Q: What does r²SCAN give for ScMo2O6 (P42/mnm)?
A: The bulk modulus is 232 GPa.

Task: estimate the r2SCAN+rVV10 result for CeSbTe (Pnma, #62).
Answer: surface energy of the lowest termination of the easiest face 0.46 J/m²

Q: What does r²SCAN give for CaIrB (C2/m)?
A: The volume is 17 Å³/atom.

Q: What does r²SCAN give for the (011̄2) facet of Fe₅Ge (P3̄m1, #164)?
A: The work function is 4.7 eV.

Q: What does r2SCAN+rVV10 give for the (110) facet of LaCuTeS (P2₁/c, #14)?
A: The surface energy is 0.8 J/m2.

Task: estimate the r²SCAN result for the (116) surface of Ge2BSb (I-42d).
Answer: surface energy 1.0 J/m2

Task: estimate the r2SCAN+rVV10 result for LiScO₂ (lithium scandate) (I4₁/amd, #141).
Answer: density 3.47 g/cm³, energy above competing phases -72 meV/atom and cohesive energy 6.18 eV/atom

Task: estimate the r²SCAN result for ZrNbGe (I4/mmm, #139).
Answer: net magnetic moment 0.0 μB/atom

Task: estimate the r²SCAN result for the (102) surface of Al2GeTe (I-42d).
Answer: surface energy 0.7 J/m2

Q: What does an estimate of Ce³⁺'s light (PBEsol ΔSCF and a learned potential's force constants, scaled to measurement) give for β-lutetium pyrosilicate?
A: The estimated energy of Ce³⁺'s 5d-4f emission is 3.41 eV.

Q: What does r²SCAN give for Gd4Ni3Bi8 (P-42m)?
A: The theoretical band gap is 0.0 eV.

Task: estimate the HSE result for KPO3 (Pnma).
Answer: formation energy -2.4 eV/atom
In the lab, KPO3 (monoclinic, P21/c) shows a formation enthalpy of -1246 kJ/mol.